Calculated properties

crystal & space group & case & functional & mean atomic volume [Å³/atom] & observed \\
\hline
rhombohedral ordered Si0.5Ge0.25Sn0.25 & No. 160 & P = 2 GPa & WC & 23.3 & - \\
rhombohedral CTe2 & No. 167 & - & rVV10 & 33.4 & - \\
monoclinic Mg2AgZn2Hg & No. 12 & biaxial ε_∥ = +2.25%, (001) plane & BEEF-vdW & 20.1 & - \\
rhombohedral NaPt2Se3 & No. 166 & - & vdW-DF2 & 25.3 & - \\
AlAsO4 & Cmmm & - & GGA-PBEsol & 9.0 & AlAsO4 (P3121): volume 13.68 Å³/atom (diffraction) \\
cubic NaLiAgSb & No. 216 & - & PET-MAD-S 1.6 (machine-learned potential) & 20.1 & - \\
orthorhombic Ga2Te5 & No. 36 & - & PET-MAD-S 1.6+D3(BJ) (machine-learned potential) & 32.1 & - \\
orthorhombic Ca2SnSe2S & No. 44 & - & GGA-PBEsol & 25.0 & - \\
orthorhombic Ag3AsS4 & No. 31 & - & r2SCAN-L & 22.6 & volume 22.33 Å³/atom (diffraction) \\
WC-type ZrSe & No. 187 & - & GGA-PBEsol & 19.5 & - \\
monoclinic NaLiMg2I6 & No. 8 & - & GGA-PBEsol & 36.2 & - \\
orthorhombic VGe2 & No. 70 & - & r2SCAN+rVV10 & 14.4 & - \\
cubic Mo3Cu & No. 223 & - & r²SCAN & 14.6 & - \\
tetragonal Zr4PdAu & No. 123 & - & PET-OMat-S (machine-learned potential) & 20.7 & - \\
rhombohedral In2ScAlO6 & No. 148 & - & r2SCAN+rVV10 & 11.1 & - \\
rhombohedral MgSc2SiO6 & No. 148 & - & r²SCAN & 9.8 & - \\